Computed values

Compound; Space group; System; Theory; Result; experiment
In2Co2AuNi; P3m1; -; PBEsol; magnetic moment per atom 0.3 μ_B/atom; -
BiSb3S2Te4; R3m; ε_biax = -2.4% in the (001) plane; PET-OMat-S+D3(BJ) (machine-learned potential); "energy relative to the unstrained structure 5.872 meV per atom; mean in-plane normal stress in the tension-positive convention -1.205 GPa"; -
PtCo3Si4; R3; -; GFN1-xTB (tight binding); "polycrystalline shear modulus in the Voigt-Reuss-Hill approximation 50.53 GPa; Young's modulus (Voigt–Reuss–Hill average) 136.0 GPa; elastic stiffness c11 223.5 GPa; elastic stiffness c12 124.5 GPa; elastic stiffness c13 111.1 GPa; elastic stiffness c33 188.3 GPa"; -
trigonal tellurium; -; uniaxial strain ∥ [1-100]: +3%; r²SCAN+D3(BJ); computed band gap 0.4 eV; unstrained Te (trigonal, P3121): band gap 0.32 eV (quoted from earlier literature)
tin monoxide; -; two-dimensional structure; HSE06; computed band gap 3.3 eV; -
Al2NAs; P3m1; -; PET-MAD-S 1.6 (machine-learned potential); formation enthalpy -0.6 eV/atom; -
CrTaO4; Cmmm; -3% biaxial strain in the (001) plane; PBE; "unit-cell edge length a 6.324 Å; unit cell dimension b 6.441 Å; c 3.134 Å; mass density 7.725 g/cm3; avg. NN distance r_NN 1.954 Å; shortest Ta nearest-neighbour distance 1.948 Å"; -
ordered MoSi0.5Ge1.5; Pm; at p = 10 GPa; r2SCAN; computed band gap 0.0 eV; -